Within GGA-PBEsol, Si2As2O in Cmc21 is found to have a ΔH_f of -0.69 eV atom⁻¹.

Within r²SCAN, L21 HfPd2Al is found to have a N(E) within ~0.2 eV of E_F of 0.552 states/eV per atom and a ⟨v_F⟩ of 4.905 10⁵ m/s.

TiAgGa2 in P3m1 (lattice fixed to that of TiAgAl2) was studied in optB88-vdW, where its N(E) within ~0.2 eV of E_F equals 0.814 states/eV per atom and its ⟨v_F⟩ equals 2.548 10⁵ m/s.

Within GGA-PBEsol, C54 titanium disilicide (uniaxial strain ∥ [010]: -1.5%) is found to have a calculated band gap of 0.00 eV. In the lab, unstrained TiSi2 (Fddd) shows a band gap of 0 eV (a metal, no gap).

ZrTa2C3 in P-3m1 was studied in r²SCAN, where its N(E) within ~0.2 eV of E_F equals 0.268 states/eV per atom.

Within GGA-PBEsol, AgCd in Pm-3m (uniaxial strain ∥ [111]: +1.2%) is found to have a N(E) within ~0.2 eV of E_F of 0.246 states/eV per atom, a ⟨v_F⟩ of 15.54 10⁵ m/s, a direction-averaged Drude plasma frequency of 9.225 eV, a Drude plasma frequency for light polarized in the basal plane of 9.177 eV, a ħω_p,c of 9.319 eV and a direction-averaged ρλ of 8.912 10⁻¹⁶ Ω m².

Within GGA-PBEsol, HgGaO2 in P63/mmc is found to have an elastic stiffness coefficient c33 of 305.6 GPa, an elastic stiffness coefficient c44 of 13.78 GPa and a ν_VRH of 0.357.

Within GGA-PBEsol, α-hexaboron monoxide is found to have a lowest Γ-point phonon frequency excluding acoustic modes (imaginary reported as negative) of 369.8 1/cm, a direction-averaged lattice contribution to the thermal conductivity at 300 K of 239.3 W m⁻¹ K⁻¹, a lattice contribution to the thermal conductivity normal to the c axis at 300 K of 262.5 W m⁻¹ K⁻¹, a κ_ph ∥ c at 300 K of 193.0 W m⁻¹ K⁻¹ and a directionally averaged lattice thermal conductivity at 300 K without isotope scattering of 274.0 W m⁻¹ K⁻¹.

breithauptite (nickel monoantimonide) in P63/mmc was studied in SCAN, where its N(E) within ~0.2 eV of E_F equals 0.450 states/eV per atom and its ⟨v_F⟩ equals 7.233 10⁵ m/s.

Ti2TaC2N in P-3m1 was studied in r²SCAN, where its N(E) within ~0.2 eV of E_F equals 0.329 states/eV per atom.

Within HSE06@PBE, ZnCS3 in R-3c is found to have a calculated band gap of 1.39 eV.

Within GGA-PBEsol, hexagonal close-packed lutecium is found to have an elastic stiffness coefficient c13 of 23.84 GPa, an elastic stiffness coefficient c33 of 102.0 GPa, an elastic stiffness coefficient c44 of 34.42 GPa, a ν_VRH of 0.216, a longitudinal acoustic velocity (polycrystalline average) of 3.052 km s⁻¹ and a transverse sound velocity v_t of the polycrystalline aggregate of 1.836 km s⁻¹. In experiments on it, the C13 is 28 GPa (hcp, single crystal, 300 K), the C33 is 80.86 GPa (single crystal, ultrasonic), the C44 is 26.8 GPa (295 K, measured values compiled by Hearmon), the Poisson's ratio is 0.261 (hcp, 300 K), the longitudinal speed of sound is 2.765 km/s (293 K) and the transverse speed of sound is 1.574 km/s (293 K).

HfTaCN in P3m1 was studied in r²SCAN, where its atomic volume equals 11.4 A^3/atom.

TaV2CN2 in P3m1 was studied in GGA-PBEsol, where its resistivity ρ at 300 K equals 22.5 μΩ cm.

2H-zinc monosulfide (uniaxial strain ∥ [0001]: -2%) was studied in HSE06@PBE, where its calculated band gap equals 3.54 eV. Experimentally, unstrained ZnS (2H, P63mc) has a band gap of 3.91 eV (2 K, gap at Gamma).

Within GGA-PBEsol, TaCu2Ga in Fm-3m is found to have a calculated density of 11.46 g/cm³, a mean NN distance of 2.609 Å, an a of 6.026 Å and a mean bond length between the Cu site and its 8 nearest neighbours of 2.609 Å.